crystal	symmetry	system	experimental value	theory	result
orthorhombic perovskite barium plutonate	-	-	volume 16.84 Å³/atom (diffraction)	r2SCAN	volume per atom 16.9 Å^3/atom
Ba4BiInO8	C2/m	(11-1) surface	-	r2SCAN	surface energy 0.81 J/m^2